formula  symmetry  system  functional  cell volume per atom [A^3/atom]  experimental value
cubic perovskite barium zirconium oxide  -  at 4 GPa  DFT-LDA  14  BaZrO3 (Pm-3m) at ambient pressure: volume = 14.73 Å³/atom (diffraction)
NaZn$_{2}$Ge$_{2}$  I4/mmm  -2% uniaxial strain along [001]  PBE+D3(BJ)  19  -